Computed values

SrNpS2 (R-3m) | r2SCAN | V/N: 24.9 Å³/atom
SrLuCuTe3 (Pnma) | HSE06 | V/N: 29.4 Å³/atom
SmOCl (R-3m) | r²SCAN+rVV10 | V/N: 20.4 Å³/atom; vs experimental value: SmOCl (P4/nmm): volume = 17.76 Å³/atom (diffraction)
SrSO4 (I41/amd) | HSE06 | theoretical electronic band gap: 7.59 eV
Mn3Te4 (Fd-3m) | r2SCAN | E_form: -0.47 eV per atom
HgSe6Br2 (C2/m) | r²SCAN+rVV10 | V/N: 27.6 Å³/atom
YVGe (I4/mmm) | r2SCAN | total magnetic moment per atom: 0.00 μB per atom
Ni5O6 (C2/m) | r2SCAN | V/N: 9.5 Å³/atom